DFT results

Within r2SCAN, TlLaSn3Se5 [R3m] is found to have an atomic volume of 29.9 Å^3/atom.
RbHfF5 [P-1] was studied in PBE0, where its atomic volume equals 14.7 Å^3/atom. In experiments on RbHfF5 (P21/c), the volume is 14.90 Å³/atom (diffraction).
Zn2Zr4O [C2/m] was studied in r2SCAN, where its atomic volume equals 17.6 Å^3/atom.
Y16O21N2 [P1] was studied in HSE06, where its atomic volume equals 15.4 Å^3/atom.
ThAgKS3 [Cmcm] was studied in r2SCAN+rVV10, where its atomic volume equals 25.6 Å^3/atom.
ZnCdSiS4 [I-4] was studied in r2SCAN, where its atomic volume equals 21.6 Å^3/atom.
CoAl5B6O18 [P21/c] was studied in r2SCAN, where its atomic volume equals 7.9 Å^3/atom.
PtSbAs [P213] was studied in r2SCAN+rVV10, where its atomic volume equals 20.2 Å^3/atom.